cubic GaAs
functional: DFT-r2SCAN
B0: 72 GPa
lab value: bulk modulus 75.5 GPa (zincblende, 300 K)

Al2AsPO8 (space group I-4)
functional: PET-MAD-S 1.6 (machine-learned potential)
average volume per atom: 15.9 A^3/atom

MgSiN2 (space group R-3m)
functional: DFT-PBE
relative permittivity εr (electronic contribution, averaged over directions): 5.108
n_avg (long-wavelength limit, mean over directions): 2.260
ne − no: -0.073

Al4PAs2Sb (space group R3m), -0.5% [0001] uniaxial strain
functional: DFT-r2SCAN
frequency of the lowest Γ-point optical mode (negative values denote imaginary frequencies): 53.19 cm⁻¹

HfTiGe2O8 (space group Pm), +2.4% [010] uniaxial strain
functional: DFT-PBE
remark: doubtful
harmonic average of the effective mass of holes over crystal directions: 3.666 m0

Ba2ZrVS6 (space group P-3m1), -0.75% biaxial strain in the (11-20) plane
functional: CHGNet 0.3.0 (machine-learned potential)
energy relative to the unstrained structure: 0.441 meV atom⁻¹
mean in-plane stress (negative in compression): -0.368 GPa

Cd4SSe2Te (space group Pmm2)
functional: PET-OMAD-S+D3(BJ) (machine-learned potential)
average volume per atom: 27.7 A^3/atom

PtGe (space group P213)
functional: SevenNet-l3i5 (machine-learned potential)
formation energy: -0.35 eV atom⁻¹
lab value: PtGe (Pnma): formation enthalpy -90.79 kJ/mol, or -0.4705 eV/atom (direct synthesis calorimetry)

KHfPBr2 (space group P-6m2)
functional: PW91
remark: without LO-TO splitting
highest Γ-point phonon frequency: 310 cm⁻¹

V2Mo4InO17 (space group P-3m1)
functional: PBE+U
calculated band gap on the k-point mesh, which may exceed the true gap (0 if below 0.1 eV): 0.00 eV

La3Y3TaNbS14 (space group P1)
functional: revTPSS
remark: doubtful
electron effective mass: 1.40 m0

LaCuOS (space group P4/nmm), (001) plane strained biaxially by -2%
functional: DFT-PBEsol
frequency of the lowest Γ-point optical mode (negative values denote imaginary frequencies): 70.08 cm⁻¹
relative permittivity εr (electronic contribution, averaged over directions): 7.679
n_avg (long-wavelength limit, mean over directions): 2.771

LiCuO2 (space group C2/m), under 2.5 GPa pressure
functional: GW (G0W0 from LDA)
calculated direct band gap: 2.015 eV

L12 PtCu3
functional: DFT-PBE
density of states N(E) averaged over approximately EF ± 0.2 eV: 0.437 states/eV per atom

Zn2InAl3O8 (space group Cm), +1% [100] uniaxial strain
functional: HSE06@PBE
calculated band gap: 3.90 eV

TiTaSi4 (space group Pm)
functional: DFT-r2SCAN
density of states N(E) averaged over approximately EF ± 0.4 eV: 0.373 states/eV per atom

WTiO4 (space group Cmmm)
functional: DFT-PBE
frequency of the lowest Γ-point optical mode (negative values denote imaginary frequencies): 148.1 cm⁻¹

ZnBi2SnO6 (space group R3), +1% [11-20] uniaxial strain
functional: MACE-MPA-0 (machine-learned potential)
energy relative to the unstrained structure: -0.155 meV atom⁻¹
stress along the uniaxial loading direction (positive for tension): -0.209 GPa

NiMn2Se4 (space group Fd-3m), +0.75% uniaxial strain along [001]
functional: SevenNet-0 (machine-learned potential)
energy relative to the unstrained structure: 0.213 meV atom⁻¹
stress along the uniaxial loading direction (positive for tension): 0.498 GPa

Fe3Co3Ni2 (space group Pmmm)
functional: optB88-vdW
formation energy: -0.02 eV atom⁻¹

Ni2ReO6 (space group P42/mnm)
functional: DFT-r2SCAN
net spin moment: 0.33 Bohr magnetons per atom

antiperovskite Fe3GaC, spin-restricted
functional: DFT (LDA)
remark: doubtful: it includes the strain energy of another functional's geometry
ΔE relative to the FM-initialized calculation: 50.46 meV per Fe atom

PtNi5 (space group Cmmm)
functional: DFT-PBE
density of states N(E) averaged over approximately EF ± 0.2 eV: 1.640 states/eV per atom
DOS spin polarization near EF: -75.41 %
largest single-site spin moment (m_max): 0.686 μ_B

spinel MgGa2O4 (space group Fd-3m)
functional: SevenNet-l3i5 (machine-learned potential)
average volume per atom: 10.8 A^3/atom

LiFePO4 (space group I-4), spin-polarized, FM
functional: DFT-PBEsol
net spin moment: 0.57 Bohr magnetons per atom
lab value: LiFePO4 (orthorhombic olivine, Pnma): saturation moment per atom 0.6286 μB (single crystal, in a saturating field, 5 K, pulsed-field magnetization)

CuCl (space group P4/nmm)
functional: DFT-PBEsol
average volume per atom: 19.2 A^3/atom
lab value: CuCl (P63mc): volume 21.25 Å³/atom (diffraction)

CoInFeO4 (space group Imma)
functional: PBE+U
a-axis lattice constant: 6.126 angstrom
cell length b: 6.291 angstrom
unit cell dimension c: 8.815 angstrom

CuCdZn4O6 (space group Cm)
functional: SevenNet-l3i5 (machine-learned potential)
B0: 115 GPa

LiH2N (space group P-421m)
functional: PBE+D3(BJ)
average volume per atom: 7.0 A^3/atom
lab value: LiH2N (I-4): volume 8.13 Å³/atom (diffraction)

Fe3Co2Ni (space group P4/mmm), +5.4% shear, axes [100] and [001]
functional: MACE-MPA-0 (machine-learned potential)
energy relative to the unstrained structure: 14.12 meV atom⁻¹
shearing stress (τ): 7.142 GPa

MgO (space group P42/mnm)
functional: DFT-PBE
calculated direct band gap: 3.391 eV
lab value: MgO (magnesia, Fm-3m): band gap 7.8 eV

4H-SiC, -3% [0001] uniaxial strain, lateral dimensions fixed
functional: PET-MAD-S 1.6+D3(BJ) (machine-learned potential)
energy relative to the unstrained structure: 15.43 meV atom⁻¹
stress along the uniaxial loading direction (positive for tension): -16.34 GPa